Calculated properties

MACE-MPA-0 (machine-learned potential) gives yttrium monoaluminate (Imma) a compression modulus of 179 GPa. In experiments on YAlO3 (Pnma), the bulk modulus is 192 GPa (isothermal equation of state from diffraction to 8.8 GPa).
HSE06 gives Cd2HgTe3 (P3m1) a calculated largest spacing between adjacent energy levels near the Fermi level of 0.771 eV and a calculated energy gap between occupied and unoccupied states of 0.771 eV.
HSE06 predicts that ordered Cs0.25Rb0.75Hg (P1) has an average DOS within approximately ±0.4 eV of the Fermi level of 0.522 states/eV per atom and an energy of mixing ΔE_mix (reference states: CsHg and RbHg, both in space group P-1) of 2.585 meV per atom.
r2SCAN predicts that a neutral Cd vacancy (site 1 of 3) in Cd3HgZn4S8 (Pm) (32-atom cell) has a mean outward relaxation of the nearest neighbours around the defect of -0.137 Å and a maximum atomic displacement in the host lattice of 0.269 Å.
LDA predicts that the (101) surface of MnAl (P4/mmm) (8.5 Å film) (remark: doubtful: it includes the strain energy of another functional's geometry) has a surface energy γ of 2.11 J/m2.
PBEsol gives Pb substituting for Ru in CsCl-type TiRu (1 in 16) an average DOS within approximately ±0.4 eV of the Fermi level of 0.432 states/eV per atom.
HSE06 gives Au substituting for Pd in WPd12 (Im-3) (1 in 24) an average DOS within approximately ±0.4 eV of the Fermi level of 0.592 states/eV per atom.
MACE-MPA-0 (machine-learned potential) predicts that a (11-20)-oriented surface of indium monobismuthide (P-6m2) (5.1 Å film) has a surface energy γ of 0.26 J/m2.
HSEsol predicts that a (101)-oriented surface of NbV4Mn5 (P4/mmm) (5.6 Å film) has an average DOS within approximately ±0.2 eV of the Fermi level of 0.475 states/eV per atom.
SOGGA predicts that a (010)-oriented surface of Y6AuSe5 (C2/m) (6.1 Å film) has a calculated VBM–CBM gap of 0.00 eV.
r2SCAN gives a sheet of Ga6Te5Se a cell length a of 4.049 Å, a lattice constant b of 23.39 Å and a thickness between the outermost atoms of 5.216 Å.
r²SCAN+rVV10 predicts that Cd substituting for Tl in Tl2ZrBr6 (R-3) (1 in 8) has a net magnetic moment of the simulation cell (spin only) of 1 Bohr magnetons and a maximum spin magnetic moment on a single atom of 0.372 Bohr magnetons.